Computed values

Compound & Symmetry & System & Theory & Remark & Result & experiment \\
\hline
SrLaAgSTe2 & Cmcm & (010) surface, 14.4 Å film & HISS & - & calculated band gap 2.0 eV & - \\
orthorhombic MoPAs & Cmc2_1, orthorhombic & (010) slab, 22.9-Å-thick slab & r2SCAN meta-GGA & - & average DOS within approximately ±0.2 eV of the Fermi level 0.235 states/eV per atom & - \\
tetragonal Ag4TeSe5 & I4/m, tetragonal & - & HSE06 hybrid DFT & - & calculated band gap 0.0 eV & - \\
Y5Ge2O12 & C2/m & F substituting for O (site 3 of 4), 1 in 24 & DFT (PBEsol) & - & unit-cell edge length a 12.16 Å; b lattice parameter 5.736 Å; cell length c 7.148 Å; average distance from the dopant site to its 4 nearest neighbors 2.410 Å; relative variation of the volume per atom 0.039 % & - \\
AlZn2Y3Mg3 & - & (10-10) film, around 13 Å in thickness, indices relative to the ordered structure's axes & r2SCAN meta-GGA & doubtful: the cells may differ in a second way, such as a distortion that only some of them made, so their differences needn't come from the stated change & electron work function 3.2 eV & - \\
tetragonal AlCoY2 & P4/mmm, tetragonal & (110) slab, 4.8-Å-thick slab & HSE06 hybrid DFT & doubtful: it includes the strain energy of another functional's geometry & E_surf 1.4 J m-2 & - \\
orthorhombic Mo5W6Nb & Immm, orthorhombic & neutral missing Mo atom (site 1 of 3), 24 atoms per supercell & r2SCAN meta-GGA & - & mean radial displacement of the defect's first coordination shell (positive outward) -0.022 Å; maximum change in position of a host atom 0.027 Å & - \\
1T-HfSe2 & P-3m1, trigonal & sheet, 1-layer & PET-MAD-S 1.6+D3(BJ) (machine-learned potential) & - & formation energy per atom -1.5 eV atom⁻¹ & - \\
hexagonal CsH & P6_3/mmc, hexagonal & (10-10) slab, 14.9-Å-thick slab & DFT-LDA & - & E_surf 0.2 J m-2 & - \\
rhombohedral Pt2Zr2GeSi & R3m, rhombohedral & - & HSE06 hybrid DFT & - & Hill-averaged shear modulus GH 73.22 GPa; isotropic Young's modulus in the Voigt–Reuss–Hill (VRH) scheme 191.5 GPa; elastic constant C11 271.3 GPa; elastic constant C12 118.2 GPa; elastic constant C13 107.7 GPa; elastic constant C33 282.1 GPa & - \\
monoclinic PtSrBaO3 & C2/m, monoclinic & - & DFT (PBEsol) & - & vt (polycrystal) 2.537 km s⁻¹; Debye characteristic temperature from elastic data 334.2 K & - \\
cubic CoAsS & P2_13, cubic & - & revTPSS & - & threshold energy for strong absorption (10 per micrometer) 1.459 eV; power reflection coefficient at 589 nm 53.58 %; refractive index at 589 nm 5.066; k (589 nm) 2.619; refractive index at 193 nm 1.284; k (193 nm) 2.065 & - \\
triclinic AlGaMgSe3Te & P1, triclinic & - & r2SCAN meta-GGA & - & K0 37 GPa & - \\
rhombohedral ZrS2 & R-3m, rhombohedral & sheet, 3L & rVV10 & - & valence band maximum below the vacuum level 6.6 eV & ZrS2 (P-3m1): ionisation energy 6.9 eV (single crystal, (001) face, photoemission threshold) \\
thortveitite-type In2Si2O7 & - & substitutional Mo on the In site, on 1 of 6 sublattice sites & RS-DDH & - & calculated energy gap between occupied and unoccupied states 3.591 eV; total spin magnetic moment of the cell 3 μ_B; maximum site-projected spin moment 1.996 μ_B & - \\
Pt2Pd2Sn & - & (100) film, about 9 Å thick ({100} on the underlying tetragonal axes), with Cu for the outermost Pd & HSE06 hybrid DFT & - & calculated band gap 0.0 eV & - \\
orthorhombic Ni3PdB2 & Fmm2, orthorhombic & - & r2SCAN meta-GGA & - & unit-cell edge length a 4.389 Å; b lattice parameter 7.208 Å; cell length c 7.115 Å & - \\
NbV4In & F-43m & neutral V-on-In antisite, 24-atom cell & SCAN+rVV10 & - & average DOS within approximately ±0.4 eV of the Fermi level 1.106 states/eV per atom & - \\
WSb2S & C2/m & (010) surface, 4.8 Å film & HSE06 hybrid DFT & doubtful: it includes the strain energy of another functional's geometry & E_surf 0.8 J m-2 & - \\
tetragonal AlNiTi2 & I4/mmm, tetragonal & (100) slab, 4.1-Å-thick slab & optPBE-vdW & doubtful: it includes the strain energy of another functional's geometry & E_surf 1.8 J m-2 & - \\
orthorhombic K4Cs2IBr5 & Cmmm, orthorhombic & - & DFT (PBEsol) & - & mean atomic volume 42 A^3/atom & - \\
tetragonal Pt3Rh & I4/mmm, tetragonal & (100) slab, 9.7-Å-thick slab & OFR2 & - & electron work function 5.5 eV & - \\
tetragonal Ni5Pt4Mn & P4/m, tetragonal & - & DFT (PBEsol) & - & min. optical phonon freq. at Γ (imag. as negative) 106.9 cm-1 & - \\
Pb4Zr3TiO12 & Cm & S substituting for O (site 2 of 7), 8.33% S & r2SCAN meta-GGA & - & calculated widest gap in the density of states around EF 2.685 eV; calculated energy gap between occupied and unoccupied states 2.685 eV & - \\